Volume: calculated and measured

K2InSi4O10(OH) (P21/m)
- calculated, r2SCAN: 13.63 Å³/atom
- experiment: 13.51 Å³/atom (293 K, diffraction)

AuCrS2 (R3m)
- calculated, PBE: 18.22 Å³/atom
- calculated, MACE-MPA-0 (machine-learned potential): 18.52 Å³/atom
- calculated, r2SCAN: 18.11 Å³/atom
- experiment: 18.78 Å³/atom (diffraction)

PbU2Se5 (P21/c)
- calculated, r²SCAN+rVV10: 25.93 Å³/atom
- experiment: 25.70 Å³/atom (diffraction)

HgWO4 (C2/c)
- calculated, r²SCANh: 13.58 Å³/atom
- calculated, HSE06: 14.01 Å³/atom
- calculated, PBE: 14.56 Å³/atom
- experiment: 13.47 Å³/atom (295 K, diffraction)

C4H2Cl2N4O2 (C2/c)
- calculated, r²SCAN+rVV10: 12.7 Å³/atom
- experiment: 13.65 Å³/atom (295 K, diffraction)

HfGeSe (P4/nmm)
- calculated, LDA: 17.84 Å³/atom
- calculated, r2SCAN: 18.82 Å³/atom
- calculated, PBE: 19.11 Å³/atom
- experiment: 18.61 Å³/atom (diffraction)

Cu2CoSnSe4 (I-42m)
- calculated, PBEsol: 21.78 Å³/atom
- calculated, r2SCAN: 22.64 Å³/atom
- calculated, SevenNet-l3i5 (machine-learned potential): 23 Å³/atom
- experiment: 22.72 Å³/atom (diffraction)

II-NaFeP2O7
- calculated, r²SCAN+U: 11.75 Å³/atom
- experiment: 11.69 Å³/atom (diffraction)

Rb7NbAs4 (Pmn21)
- calculated, r²SCAN+rVV10: 35.41 Å³/atom
- experiment: 36.18 Å³/atom (diffraction)

Ba3Tm4O9 (R3)
- calculated, r2SCAN: 16.28 Å³/atom
- calculated, PBEsol: 15.98 Å³/atom
- calculated, HSE06: 16.24 Å³/atom
- experiment: 16.51 Å³/atom (diffraction)

Au2Ga (Cmc21)
- calculated, r2SCAN: 17.19 Å³/atom
- calculated, PBEsol: 16.76 Å³/atom
- experiment: 16.81 Å³/atom (diffraction)

C9H10O4 (P1)
- calculated, r²SCAN+rVV10: 8.53 Å³/atom
- experiment: 9.19 Å³/atom (293 K, diffraction)